DFT results

rev-vdW-DF2 gives SrGe5Te6 (space group No. 12) a calculated smallest direct gap of 0.877 eV.
HSE12s gives ScGa2AlN4 (space group Pmm2) (+2% uniaxial strain along [100]) a calculated smallest direct gap of 4.143 eV.
rVV10 predicts that Sn3O4 (space group No. 14) (+3.6% biaxial strain in (100), no Poisson relaxation) has a calculated smallest direct gap of 2.307 eV.
HSE06 predicts that MgCdPbZnSe4 (space group No. 82) (uniaxial strain ∥ [110]: +1%) has a calculated smallest direct gap of 2.823 eV.
r2SCAN predicts that NaSrCdBi (space group No. 216) (remark: doubtful: the gap is so narrow that the bands may be crossed or inverted) has a calculated smallest direct gap of 0.088 eV.
r2SCAN gives NbOClBr2 (space group No. 5) a calculated smallest direct gap of 2.334 eV.
DSH predicts that Ag2ZnTiTe4 (space group No. 82) has a calculated smallest direct gap of 1.928 eV.
HSE06+D3(BJ) predicts that Mo2S2SeTe (space group Cm) (+1% biaxial strain in the (100) plane) has a calculated smallest direct gap of 1.740 eV, an energy relative to the unstrained cell of 3.023 meV/atom and a mean in-plane stress, positive in tension of 2.559 GPa.
r²SCANh predicts that ordered Cd0.25Zn0.75O (space group No. 115) has a calculated smallest direct gap of 1.495 eV. When Cd0.25Zn0.75O (alloy, P63mc) is measured, the band gap is 2.46 eV (film, near-band-edge luminescence).
MGGAC gives CsGeSbI6 (space group No. 149) (under an applied pressure of 2 GPa) a calculated smallest direct gap of 2.738 eV.
DD-r²SCANH gives InSiS3 (space group P-31m) (+0.5% biaxial strain in the (0001) plane) a calculated smallest direct gap of 3.335 eV.
DD-r²SCANH predicts that Sn2Ge3S2Te3 (space group Cm) (+0.5% uniaxial strain along [100]) has a calculated smallest direct gap of 0.843 eV.
WC gives Mg3BN3 (space group No. 123) (uniaxial strain ∥ [001]: +1%) a calculated smallest direct gap of 0.567 eV.
r2SCAN gives GaO (space group No. 44) (uniaxial strain ∥ [010]: +0.5%) a calculated smallest direct gap of 2.095 eV.
HSE06 gives orthorhombic tridymite (SiO2) (space group No. 20) (uniaxial strain ∥ [100]: -0.8%) a calculated smallest direct gap of 7.432 eV, an energy relative to the unstrained cell of 0.167 meV/atom and a uniaxial stress, positive in tension of -0.439 GPa. Measurements on unstrained SiO2 (P42/mnm) find an optical gap of 8.75 eV (single crystal, 290 K, optical absorption threshold).
revM06 gives ZnGeS2 (space group No. 156) a calculated smallest direct gap of 3.520 eV.
GW (G0W0 from r²SCAN) gives Hf2GeN4 (space group No. 164) a calculated smallest direct gap of 1.405 eV.
r2SCAN gives TiSiO4 (space group No. 65) (under an applied pressure of 20 GPa) a calculated smallest direct gap of 1.524 eV.
r²SCAN+D4 gives MgLaLuSiO6 (space group No. 146) a calculated smallest direct gap of 5.679 eV.
GW (G0W0 from HSE06) predicts that Sc3In2GaN6 (space group No. 156) (under +2.25% shear between [1-100] and [0001]) has a calculated smallest direct gap of 2.487 eV.
PBEsol predicts that ordered Mg2Ge0.5Si0.5O4 (space group No. 156) has a calculated smallest direct gap of 3.907 eV.
AM05 gives SrMg2N2 (space group No. 164) (uniaxial strain ∥ [1-100]: -0.75%) a calculated smallest direct gap of 1.825 eV.
PBEsol predicts that ordered Mg0.4Zn0.6S0.2Te0.8 (space group No. 160) (+1.5% biaxial strain in (11-20), no Poisson relaxation) has a calculated smallest direct gap of 1.022 eV.
vdW-DF-cx predicts that Ba4Zr3PbO12 (space group No. 229) (+1.6% uniaxial deformation along [111], cell otherwise fixed) has a calculated smallest direct gap of 2.165 eV.
TPSSh predicts that Al2AsBi (space group No. 21) has a calculated smallest direct gap of 1.179 eV.
PBEsol gives Y2Sc2AlN5 (space group No. 166) (remark: doubtful: the gap is so narrow that the bands may be crossed or inverted) a calculated smallest direct gap of 1.073 eV.
evGW0@r²SCAN gives Cs2SrZnBr6 (space group Fm-3m) a calculated smallest direct gap of 5.720 eV.
HSE06 gives Zn3Se2Te (space group P3m1) a calculated smallest direct gap of 1.474 eV and a hole mass (harmonic mean over directions) of 0.285 m_e.
HSE06 gives SbSO (space group No. 139) (uniaxial strain ∥ [110]: +2%) (remark: doubtful) a calculated smallest direct gap of 1.191 eV.
HISS gives ordered KTa0.5Nb0.5O3 (space group No. 44) a calculated smallest direct gap of 4.152 eV.
r²SCAN0+SOC gives HfSnSi2O8 (space group No. 119) a calculated smallest direct gap of 6.284 eV.
HSE06 gives Pb2HgSn3Se6 (space group No. 12) (uniaxial strain ∥ [010]: -2%) a calculated smallest direct gap of 0.709 eV.